Computed values

r2SCAN+D3(BJ) predicts that TiHfSe2Te2 (P-3m1, No. 164) (+0.5% uniaxial strain along [11-20]) has a density of states N(E) averaged over approximately EF ± 0.2 eV of 0.407 states/eV per atom, a strain energy of 0.191 meV/atom and a uniaxial stress (+ tensile, − compressive) of 0.470 GPa.

OFR2 gives TaAgGa2 (P4/mmm) a density of states N(E) averaged over approximately EF ± 0.2 eV of 0.271 states/eV per atom.

DFT (PBEsol) gives kesterite-type ZnCu2GeTe4 (+2% uniaxial strain along [100], other dimensions held) (remark: without LO-TO splitting) a highest-frequency Γ mode without LO–TO splitting of 206 1/cm.

r2SCAN meta-GGA gives t-ZrO2 (+1% uniaxial strain along [001]) a mean atomic volume of 11.4 A^3/atom. Measurements on unstrained ZrO2 (P42/nmc) find a volume of 11.16 Å³/atom (diffraction).

HSE06 hybrid DFT predicts that ordered BeSe0.5Te0.5 (I-42d, No. 122) has a computed band gap Eg of 2.95 eV.

PET-OMAD-S (machine-learned potential) gives Zr3MoSi2 (Cmmm) (remark: without LO-TO splitting) a highest-frequency Γ mode without LO–TO splitting of 346 1/cm.

DFT (PBEsol) predicts that Sr3Ag2Mg2P4 (P-3m1) (+1% biaxial strain in the (10-10) plane) has a minimum optical phonon frequency ω_min at the Γ point (imaginary modes negative) of 54.65 1/cm.

HSE06 hybrid DFT gives MnTi7Ge4 (C2/m, No. 12) (+1.6% biaxial strain in the (001) plane) a computed band gap Eg of 0.00 eV.